Simulation summary

| formula | symmetry | system | functional | remark | result | lab value |
|---|---|---|---|---|---|---|
| SrCaSn2O6 | Pmn21 | Ge substituting for Sn, 1 in 8 | GW (G₀W₀@r2SCAN) | - | theoretical width of the largest electronic gap close to EF 4.094 eV; theoretical gap between the highest occupied and lowest unoccupied levels 4.094 eV | - |
| Al2SiO5 | Pnnm | Hg substituting for Al (5-fold site), 1 in 8 | r2SCAN+rVV10 | - | theoretical width of the largest electronic gap close to EF 3.198 eV; theoretical gap between the highest occupied and lowest unoccupied levels 0.682 eV | undoped Al2SiO5 (andalusite, Pnnm): band gap 9.2 eV (300 K, normal-incidence specular reflectance) |
| pseudobrookite-type Al₂TiO₅ | - | Se at the Al position (SeAl), substituted fraction x = 1/12 | DD-PBE0 | - | theoretical width of the largest electronic gap close to EF 2.816 eV; theoretical gap between the highest occupied and lowest unoccupied levels 1.089 eV; net spin magnetic moment per cell 1 Bohr magnetons; largest local spin magnetic moment μ_spin 0.678 Bohr magnetons | - |
| Hf2ZrN4 | Cmcm | - | DFT-HSE06 | - | theoretical width of the largest electronic gap close to EF 0.718 eV; theoretical gap between the highest occupied and lowest unoccupied levels 0.718 eV | - |
| Cs₂Pd₂CoS₄ | Fmmm, no. 69 | - | Hartree-Fock | - | theoretical width of the largest electronic gap close to EF 8.801 eV; theoretical gap between the highest occupied and lowest unoccupied levels 8.801 eV | - |
| cubic CaSiO₃ perovskite | Pm3̄m, no. 221 | Lu at the Ca position (LuCa), substituted fraction x = 1/8 | DFT-r2SCAN | - | theoretical width of the largest electronic gap close to EF 4.756 eV; theoretical gap between the highest occupied and lowest unoccupied levels 0.000 eV | - |
| rhombohedral InSe | - | Al at the In position (AlIn) (site 2 of 2), 25% Al-doped | HSE06+D3 | - | theoretical width of the largest electronic gap close to EF 1.592 eV; theoretical gap between the highest occupied and lowest unoccupied levels 1.592 eV | undoped InSe (R3m): band gap 1.26 eV (300 K, Photoluminescence) |
| NaBiTi₂O₆ | P4mm, no. 99 | - | DFT-HSE06 | - | theoretical width of the largest electronic gap close to EF 3.761 eV; theoretical gap between the highest occupied and lowest unoccupied levels 3.761 eV | Bi0.5Na0.5TiO3 (rhombohedral perovskite, R3c): band gap 3.3 eV |
| MgTe | P4₂/mnm, no. 136 | - | RS-DDH | - | theoretical width of the largest electronic gap close to EF 3.735 eV; theoretical gap between the highest occupied and lowest unoccupied levels 3.735 eV | MgTe (phase not stated): band gap 3.6 eV |
| B-Nb₂O₅ | C2/c, no. 15 | vanadium at the Nb position, 12.5% V-doped | DFT-HSE06 | - | theoretical width of the largest electronic gap close to EF 3.807 eV; theoretical gap between the highest occupied and lowest unoccupied levels 3.807 eV | undoped Nb2O5 (orthorhombic, Pbam): band gap 3.5 eV |
| K₂NaAg₃C₆N₆ | P3̄1m, no. 162 | B at the C position (BC), substituted fraction x = 1/12 | DD-RSH-CAM | doubtful | theoretical width of the largest electronic gap close to EF 3.155 eV | - |
| In7P6As | R3m | S substituting for P (site 6 of 6), 5.56% S | DFT-HSE06 | - | theoretical width of the largest electronic gap close to EF 0.710 eV; theoretical gap between the highest occupied and lowest unoccupied levels 0.000 eV | - |
| CaSn₂O₄ | Imma, no. 74 | Na at the Ca position (NaCa), 25% Na-doped | optPBE-vdW | - | theoretical width of the largest electronic gap close to EF 1.514 eV; theoretical gap between the highest occupied and lowest unoccupied levels 0.000 eV | - |
| GdSeO₃Cl | Pnma, no. 62 | - | DFT-HSE06 | - | theoretical width of the largest electronic gap close to EF 6.080 eV; theoretical gap between the highest occupied and lowest unoccupied levels 6.080 eV; largest local spin magnetic moment μ_spin 6.925 Bohr magnetons | - |
| SnZrGe₂O₇ | C2, no. 5 | neutral Sn interstitial (Snᵢ), supercell size: 33 atoms | DFT-HSE06 | - | theoretical width of the largest electronic gap close to EF 2.421 eV; theoretical gap between the highest occupied and lowest unoccupied levels 2.421 eV | - |
| rock-salt GaN | Fm-3m | Sb substituting for Ga, 1 in 27 | DFT-r2SCAN | - | theoretical width of the largest electronic gap close to EF 0.729 eV; theoretical gap between the highest occupied and lowest unoccupied levels 0.299 eV | undoped GaN (2H, P63mc): band gap 3.39 eV (direct) |
| Ga₃AlAs₄ | P3m1, no. 156 | neutral Al on the Ga site (AlGa) (site 3 of 6), supercell size: 48 atoms | DFT-PBEsol | - | theoretical width of the largest electronic gap close to EF 0.636 eV; theoretical gap between the highest occupied and lowest unoccupied levels 0.636 eV | Ga0.75Al0.25As (alloy, F-43m): band gap 1.81 eV (film, 300 K, direct, reflectivity) |
| Mo₄S₄Se₃Te | P1, no. 1 | - | rVV10 | doubtful: it relaxed to a cell whose proportions differ from the given one's by over 8% | theoretical width of the largest electronic gap close to EF 0.423 eV; theoretical gap between the highest occupied and lowest unoccupied levels 0.423 eV | - |
| CdHg₄SSe₄ | F222, no. 22 | - | DFT-HSE06 | - | theoretical width of the largest electronic gap close to EF 0.210 eV; theoretical gap between the highest occupied and lowest unoccupied levels 0.210 eV | - |
| Al₅P₃As₂ | C2, no. 5 | neutral vacant P site (VP) (site 2 of 2), supercell size: 30 atoms | evGW0@r2SCAN | - | theoretical width of the largest electronic gap close to EF 0.890 eV; theoretical gap between the highest occupied and lowest unoccupied levels 0.830 eV | - |
| In₃AlP₂Sb₂ | Amm2, no. 38 | neutral Al on the In site (AlIn) (site 2 of 2), supercell size: 32 atoms | r2SCANh | - | theoretical width of the largest electronic gap close to EF 0.854 eV; theoretical gap between the highest occupied and lowest unoccupied levels 0.854 eV | - |
| B3 BeSe | - | Co at the Be position (CoBe), substituted fraction x = 1/16 | B3LYP | - | theoretical width of the largest electronic gap close to EF 3.010 eV; theoretical gap between the highest occupied and lowest unoccupied levels 3.010 eV; net spin magnetic moment per cell 3 Bohr magnetons; largest local spin magnetic moment μ_spin 2.456 Bohr magnetons | undoped BeSe (F-43m): band gap 4.2 eV |
| HfVF₆ | Fm3̄m, no. 225 | Cl at the F position (Cl_F), 16.7% Cl-doped | DD-r2SCANH | - | theoretical width of the largest electronic gap close to EF 6.897 eV; theoretical gap between the highest occupied and lowest unoccupied levels 6.897 eV; net spin magnetic moment per cell 3 Bohr magnetons; largest local spin magnetic moment μ_spin 2.487 Bohr magnetons | - |
| Cu₂SiSe₃ | Cmc2₁, no. 36 | Bi at the Si position (BiSi), substituted fraction x = 1/6 | DFT-r2SCAN | - | theoretical width of the largest electronic gap close to EF 0.831 eV; theoretical gap between the highest occupied and lowest unoccupied levels 0.000 eV | - |
| La₂HfO₅ | C2/c, no. 15 | Cl at the O position (ClO) (site 1 of 3), 10% Cl-doped | DFT-HSE06 | - | theoretical width of the largest electronic gap close to EF 2.947 eV; theoretical gap between the highest occupied and lowest unoccupied levels 1.181 eV; net spin magnetic moment per cell 1 Bohr magnetons; largest local spin magnetic moment μ_spin 0.079 Bohr magnetons | - |
| wurtz-stannite Ag₂CdSiS₄ | - | - | DSH | - | theoretical width of the largest electronic gap close to EF 2.694 eV; theoretical gap between the highest occupied and lowest unoccupied levels 2.694 eV | band gap 2.56 eV (powder, diffuse reflectance) |
| InAlCl6 | - | S substituting for Cl in a sheet, 1 in 24 | HISS | - | theoretical width of the largest electronic gap close to EF 3.243 eV; theoretical gap between the highest occupied and lowest unoccupied levels 3.243 eV; net spin magnetic moment per cell 1 Bohr magnetons; largest local spin magnetic moment μ_spin 0.684 Bohr magnetons | - |
| InAl₄BAs₆ | P3m1, no. 156 | Zn at the In position (ZnIn), substituted fraction x = 1/4 | PBE0-1/3 | doubtful | theoretical width of the largest electronic gap close to EF 0.359 eV | - |
| In5AlAs6 | P31m | neutral As vacancy (site 3 of 3), 36-atom cell | DFT-HSE06 | - | theoretical width of the largest electronic gap close to EF 0.685 eV; theoretical gap between the highest occupied and lowest unoccupied levels 0.000 eV | - |
| CaGe2O5 | P-1 | C substituting for O (site 4 of 5), 10% C | DFT-HSE06 | - | theoretical width of the largest electronic gap close to EF 3.126 eV; theoretical gap between the highest occupied and lowest unoccupied levels 3.126 eV; net spin magnetic moment per cell 2 Bohr magnetons | - |
| α-PbO | - | Na at the Pb position (NaPb), substituted fraction x = 1/16 | r2SCAN+rVV10 | - | theoretical width of the largest electronic gap close to EF 1.651 eV; theoretical gap between the highest occupied and lowest unoccupied levels 0.000 eV | undoped PbO (tetragonal, P4/nmm): band gap 1.9 eV (indirect) |
| CaY₂Se₄ | Imma, no. 74 | Bi at the Se position (BiSe) (4-fold site), substituted fraction x = 1/32 | DFT-r2SCAN | - | theoretical width of the largest electronic gap close to EF 0.550 eV; theoretical gap between the highest occupied and lowest unoccupied levels 0.550 eV | - |